Computed values

Stillinger-Weber (force field) predicts that ordered Cd$_{0.6}$Zn$_{0.4}$S$_{0.6}$Se$_{0.4}$ (space group Cm) (uniaxial strain ε = +2.25% along [001]) has a volume per atom of 24.1 Å³/atom.

rVV10 gives ordered SnS$_{0.5}$Se$_{0.5}$ (space group Amm2) (under 1 GPa pressure) a volume per atom of 26.1 Å³/atom.

PBEsol gives Co3Ge2 (space group P-6m2) (-0.75% uniaxial strain along [0001]) a volume per atom of 12.5 Å³/atom.

MACE-MPA-0 (machine-learned potential) predicts that ordered Si$_{0.5}$Ge$_{0.5}$ (space group P2$_{1}$/m) (-2% biaxial strain parallel to (001)) has a volume per atom of 21.2 Å³/atom.

Measurements on InN (P63mc) find a volume of 15.39 Å³/atom (diffraction). optB86b-vdW predicts that InN (space group F$\bar{4}$3m) has a volume per atom of 15.8 Å³/atom.

r2SCAN predicts that GeC3O8 (space group C2) (+1% uniaxial strain along [100]) has a volume per atom of 8.9 Å³/atom.

PET-OMAD-S (machine-learned potential) gives MoCoSi (space group Amm2) a volume per atom of 12.0 Å³/atom.

CHGNet 0.3.0 (machine-learned potential) gives Ba$_{2}$ZrVS$_{6}$ (space group P$\bar{3}$m1) (+0.75% biaxial strain parallel to (11$\bar{2}$0)) a volume per atom of 25.2 Å³/atom.